RPBE gives Ac2TlGe2 (space group P4/mbm) a RPBE-calculated nitrogen adsorption energy ΔE_N* of -0.42 eV.

r²SCAN gives Ni3Al7 (space group Im-3m) a D_calc of 4.24 g/cc, a decomposition energy (negative if stable) of 34 meV/atom, a cohesive energy E_c of 4.37 eV/atom and a density of states at the Fermi level of 0.26 per eV per atom.

optB86b-vdW gives Ge2As2Te5 (space group P-3m1) a mean atomic volume of 27.4 Å³/atom.

the study of a defect (r2SCAN, against HSE06's band edges) gives an interstitial Se atom in MgZrO3 (space group R3c) a defect formation energy at mid-gap under the most favorable growth conditions of 5.61 eV and a ΔE_f of the interstitial (E_F at mid-gap, μ of the pure element) of 5.61 eV.

r²SCAN predicts that Ba24MnMo7O48 (space group P1) (remark: the magnetic order is undecided) has a maximum local moment m_max of 1.81 Bohr magnetons, a magnetization of 0.03 T and an energy gain of the FM state over the most stable alternative spin configuration of 0.0 meV per magnetic atom.

HSE06+D3 predicts that Rb2Cd3SnP4 (space group Cm) has a magnetic moment per atom of 0.00 μB per atom.

HSE06 gives NaH8BC4O4 (space group C2/c) a calculated band gap E_g of 6.17 eV.

r²SCAN predicts that La6NbO12 (space group R-3) has a D_calc of 6.08 g/cc, a decomposition energy (negative if stable) of 51 meV/atom, a cohesive energy E_c of 6.86 eV/atom and a density of states at the Fermi level of 0.52 per eV per atom.

G0W0 with spin-orbit coupling predicts that InAsSe (space group Pm) has a calculated band gap E_g of 1.77 eV.

r²SCAN gives ZnIn2GeN4 (space group Pc) (remark: no self-trapped carrier was found) an energy gain on self-trapping of an excess electron of 0.00 eV and a small electron polaron binding energy on a metal or metalloid site of 0.00 eV.

r2SCAN+rVV10 gives ZnAu2SnTe3S (space group Cc) a magnetic moment per atom of 0.00 μB per atom.

r2SCAN0 gives Sr26ScO27 (space group Fm-3m) an enthalpy of formation of -2.94 eV/atom.

r²SCAN predicts that Ti12Ga3Ge (space group Pmmm) has a bulk modulus B of 119 GPa.

r²SCAN predicts that Ca5Al2Si3O14 (space group P1) has a D_calc of 2.89 g/cc, a decomposition energy (negative if stable) of 66 meV/atom and a cohesive energy E_c of 6.23 eV/atom.

Measurements on La5Ge4 (Pnma) find a volume of 28.46 Å³/atom (diffraction). r²SCAN gives La5Ge4 (space group Pnma) a mean atomic volume of 29.0 Å³/atom.

the study of a defect (r2SCAN, along one configuration coordinate) predicts that Si-site Cr in zinc-blende SiC has a FWHM of the defect emission band at room temperature of 0.43 eV and a Huang-Rhys factor of the defect of 3.7.